Q: What does DFT (PBEsol) give for the (100) surface of Ba3Sn2 [P43212] (13.1 Å film)?
A: The work function is 2.7 eV.

Q: What does r2SCAN meta-GGA give for the (100) face of LuAu$_3$ [Pmmn, #59] (7.4 Å film)?
A: The mean distance to the nearest neighbour is 2.905 Å, the distance between the film's outermost nuclei is 5.045 Å and the shortest distance between two atoms is 2.885 Å.

Q: What does GAM give for a sheet of CuGeO3?
A: The largest spin moment on one atom is 0.552 μB.

Q: What does PET-OMat-S (machine-learned potential) give for Ba$_3$In$_4$Ge$_2$ [C2/m, #12]?
A: The shear modulus (Hill average) is 16.98 GPa, the Young's modulus (Hill average) is 42.65 GPa, the Poisson's ratio (Hill average) is 0.256, the longitudinal speed of sound in a polycrystal is 3.006 km/s, the transverse speed of sound in a polycrystal is 1.721 km/s and the elastic Debye temperature is 178.0 K.

When UCu2Si2 (I4/mmm) is measured, the ordered moment is 2 μB (for U, neutron powder diffraction).
Q: What does r2SCAN meta-GGA give for UCu$_2$Si$_2$ [P4/nmm, #129]?
A: The density of states within about 0.4 eV of the Fermi level is 0.627 states/eV per atom, the spin polarisation near the Fermi level is 52.24 % and the largest spin moment on one atom is 2.176 μB.

Task: estimate the DFT (PBEsol) result for the (100) face of FePdNi [I4mm, #107] (6.5 Å film).
Answer: calculated band gap 0.0 eV

Task: estimate the HSE06 hybrid DFT result for K2TiO3 [Cmcm].
Answer: lattice constant a 10.10 Å, lattice constant b 6.964 Å and lattice constant c 5.453 Å

Task: estimate the r2SCAN meta-GGA result for Cd substituting for Cr in AgCrTiS4 [P2/m] (1 in 4).
Answer: lattice constant a 6.086 Å, lattice constant b 3.525 Å, lattice constant c 12.61 Å, mean distance from the doped site to its 6 nearest neighbours 2.601 Å and change in volume per atom 2.070 %

Experimentally, Na3SbS4 (P-421c) has a volume of 23.39 Å³/atom (diffraction).
Task: estimate the r2SCAN+D3(BJ)-ATM result for tetragonal Na3SbS4 [P-421c].
Answer: volume 23 Å³ per atom

Task: estimate the DFT-LDA result for S$_\text{Pb}$[0] in PbSnSSe [P2$_1$/m, #11] (32-atom cell, from the pure elements) (remark: doubtful: it includes the strain energy of another functional's geometry).
Answer: defect formation energy 2.2 eV

Q: What does vdW-DF-C09 give for the (110) face of FePd$_3$Cu [Cmcm, #63] (7.6 Å film)?
A: The density of states within about 0.2 eV of the Fermi level is 0.735 states/eV per atom and the largest spin moment on one atom is 3.384 μB.

Q: What does SCAN give for Ba$_2$LiAg$_3$Ge$_4$ [P-4m2, #115]?
A: The density of states within about 0.4 eV of the Fermi level is 0.495 states/eV per atom.

Task: estimate the HSE06 hybrid DFT result for In$_\text{Hg}$ in mercury(II) sulfide [P4$_2$/mnm, #136] (1 in 16) (remark: doubtful: it includes the strain energy of another functional's geometry).
Answer: substitution energy -0.5 eV

Task: estimate the WC result for the (11-20) face of ordered LaAs$_{0.5}$Sb$_{0.5}$ [P6$_3$/mmc, #194] (6.6 Å film).
Answer: electron affinity 3.2 eV

Q: What does DFT-LDA give for the (001) face of La$_2$Ni$_3$Si$_2$ [C2/m, #12] (11.9 Å film)?
A: The density of states within about 0.2 eV of the Fermi level is 0.710 states/eV per atom.

Task: estimate the PET-OMat-S (machine-learned potential) result for Ag2TeSeS [No. 8].
Answer: shear modulus (Hill average) 5.52 GPa, Young's modulus (Hill average) 15.28 GPa, highest zone-centre vibration of the computed cell 348.2 cm⁻¹, energy of mixing from Ag2Te2S and Ag2Se2S in the C2/m structure -2.856 meV/atom, Poisson's ratio (Hill average) 0.384 and longitudinal speed of sound in a polycrystal 2.272 km/s

Q: What does r2SCAN meta-GGA give for PrRu2P2 [I4/mmm]?
A: The net moment is 0.5 μB per atom.

Q: What does r2SCAN meta-GGA give for the (110) surface of LiCdBO3 [P-1] (8.8 Å film)?
A: The surface energy is 1.0 J/m².

Task: estimate the HISS result for W$_\text{Mo}$[0] (next to 12 Al) in WMo$_3$Cu$_2$Al$_{10}$ [Cmmm, #65] (32-atom cell).
Answer: density of states within about 0.4 eV of the Fermi level 0.062 states/eV per atom

Q: What does HISS give for La$_2$Co$_2$O$_5$ [C2/c, #15]?
A: The largest spin moment on one atom is 2.637 μB.

Q: What does HSE06 hybrid DFT give for B$_\text{C}$ (next to 3 Nb and 2 Ta) in ordered Ta$_{0.5}$Nb$_{0.5}$C [P-6m2, #187] (1 in 16) (remark: doubtful: it includes the strain energy of another functional's geometry)?
A: The substitution energy is 0.5 eV.

Task: estimate the r2SCAN+SOC result for K$_3$In$_2$Br$_5$ [I4/mmm, #139].
Answer: hole mass (harmonic mean over directions) 0.473 m_e

Task: estimate the HSE06 hybrid DFT result for PtSnS [Pca21].
Answer: energy of formation -0.7 eV per atom

Q: What does r2SCAN meta-GGA give for Sn$_2$Si$_7$C$_3$ [Cm, #8]?
A: The volume is 17 Å³ per atom.